Simulation summary

r2SCAN meta-GGA gives PbZrO3 (R3c, No. 161) an average volume per atom of 15 Å3/atom. In the lab, PbZrO3 (Pbam) shows a volume of 14.25 Å³/atom (300 K, diffraction). r2SCAN meta-GGA predicts that Fe6Ga2B (P-62m, No. 189) has a B_0 of 161 GPa.